SrMnNiP2 (space group P4/nmm) was studied in r2SCAN meta-GGA, where its atomic volume equals 18.3 Å^3/atom.
AlNaS2 (space group R-3m, #166) was studied in r2SCANh, where its atomic volume equals 17.8 Å^3/atom.
Within r2SCAN+rVV10, CsLiS4Sc2 (space group R-3m, #166) is found to have an atomic volume of 21.5 Å^3/atom.
In the lab, Fe3Se4 (C2/m) shows a volume of 17.70 Å³/atom (diffraction). triiron tetraselenide (space group C2/m, #12) was studied in r2SCAN meta-GGA, where its atomic volume equals 20.6 Å^3/atom.
LiV4O4F (space group I4/mmm) was studied in r2SCAN meta-GGA, where its atomic volume equals 9.7 Å^3/atom.
Within r2SCAN meta-GGA, Sb2TaW (space group P-4m2, #115) (spin polarization neglected) is found to have an atomic volume of 29.1 Å^3/atom.
Cs7I8Tl (space group Fm-3m, #225) (spin polarization neglected) was studied in HSEsol, where its atomic volume equals 54.4 Å^3/atom.
As4Ba2Fe3Ni (space group Ibam, #72) was studied in r2SCAN meta-GGA, where its atomic volume equals 21.0 Å^3/atom.
Measurements on NaCu3Ru4O12 (Im-3) find a volume of 10.16 Å³/atom (diffraction). Within DFT (PBE), NaCu3Ru4O12 (space group Im-3) is found to have an atomic volume of 10.2 Å^3/atom.
AcNbO4 (space group I41/amd) was studied in HSE06 hybrid DFT, where its atomic volume equals 17.6 Å^3/atom.
Within PBE+U, H2MgMnO4 (space group Fdd2, #43) is found to have an atomic volume of 8.1 Å^3/atom.
As measured, MnWO4 (P2/c) has a volume of 11.53 Å³/atom (diffraction). Within r2SCAN meta-GGA, manganese(II) tungstate (space group I4_1md, #109) is found to have an atomic volume of 11.5 Å^3/atom.
Within r2SCAN meta-GGA, Co3Be4As (space group R-3m) (no spin) is found to have an atomic volume of 9.3 Å^3/atom.
In experiments on RbTaO3 (C2/m), the volume is 16.53 Å³/atom (diffraction). perovskite-type rubidium tantalate was studied in HSE06 hybrid DFT, where its atomic volume equals 13.1 Å^3/atom.
Within r2SCAN meta-GGA, CdEu2Pt2 (space group Immm, #71) is found to have an atomic volume of 23.5 Å^3/atom.
BMnO3 (space group R-3, #148) was studied in HSE06 hybrid DFT, where its atomic volume equals 9.1 Å^3/atom.
Measurements on S3TaTl (Pnma) find a volume of 22.97 Å³/atom (diffraction). S3TaTl (space group P6_3mc, #186) was studied in r2SCAN+rVV10, where its atomic volume equals 24.4 Å^3/atom.
Experiment gives LiBeH3 (Pnma) a volume of 6.30 Å³/atom (diffraction). Within r2SCAN meta-GGA, LiBeH3 (space group P-1) is found to have an atomic volume of 9.2 Å^3/atom.
Within r2SCAN meta-GGA, BiCu3Mn4O12 (space group Im-3, #204) is found to have an atomic volume of 9.6 Å^3/atom.
Within r2SCAN meta-GGA, LaPtSi (space group I4_1md, #109) is found to have an atomic volume of 22.2 Å^3/atom.
H6LiMg2Na (space group Pmc2_1, #26) was studied in r2SCAN meta-GGA, where its atomic volume equals 10.2 Å^3/atom.
K3Li2CuSe3 (space group P-4m2) was studied in r2SCAN meta-GGA, where its atomic volume equals 23.7 Å^3/atom.
Within r2SCAN meta-GGA, AcIr2P2 (space group P4/nmm, #129) is found to have an atomic volume of 17.8 Å^3/atom.
B2CoV2 (space group P4/mbm, #127) was studied in r2SCAN meta-GGA, where its atomic volume equals 9.3 Å^3/atom.